DFT results

| Formula | Symmetry | System | Method | Remark | Work function [eV] | measured |
|---|---|---|---|---|---|---|
| FeSi-type RuSi | P213 | (001) surface, 16.6 Å thick film | DFT (PBEsol) | - | 4.8 | - |
| ReRu | P-3m1 | (10-10) surface, 4.8 Å film | DFT (PBE) | - | 4.8 | - |
| hexagonal FeTe | P63/mmc | (11-20) surface, 6.0 Å film | DFT (PBEsol) | - | 4.5 | FeTe (P4/nmm): work function 4.43 eV (film, 10 layers, (001) face, UPS) |
| MnNb2Si6 | C222 | (001) surface, 13.1 Å thick film | DFT (PBE) | - | 3.8 | - |
| alpha-Sc | - | (10-10) surface, 11.4 Å thick film | DFT (PBEsol) | - | 3.6 | Sc (P63/mmc): work function 3.5 eV |
| Sn2AuNi | P-3m1 | (11-20) surface, 10.4 Å thick film | RPBE | - | 4.4 | - |
| MoSeTe | P3m1 | freestanding sheet, 4-layer stack | SCAN | doubtful | 4.2 | - |
| NiRu | P4/mmm | (110) surface, 5.4 Å thick film | DFT (r2SCAN) | - | 4.8 | - |
| WC-type WN | - | (11-20) surface, 10.0 Å thick film | PW91 | - | 4.2 | WN (phase not stated): work function 5 eV |
| Ag3Sb | Pmmn | (100) surface, 7.4 Å film | r2SCAN+D4 | - | 4.6 | - |
| Bi2Ca | - | thin (001)-oriented layer, slab thickness of about 9 Å | vdW-DF-cx | - | 3.7 | - |
| PtRh | R-3m | (11-20) surface, 5.5 Å thick film | DFT (PBEsol) | - | 5.2 | - |
| Pt3Li2B | P4332 | (001) surface, 10.1 Å thick film | DFT (PBEsol) | - | 4.4 | - |
| SnSTe | P3m1 | sheet, 2 layers | DFT-LDA | - | 5.7 | - |
| rock-salt TaC | Fm-3m | (110) surface, 11.1 Å thick film | vdW-DF-cx | - | 4.0 | TaC (Fm-3m): work function 3.7 eV (in vacuum, approximate) |
| ZrN | P63/mmc | (10-10) surface, 11.1 Å thick film | DFT (PBE) | - | 3.4 | ZrN (Fm-3m): work function 3.9 eV |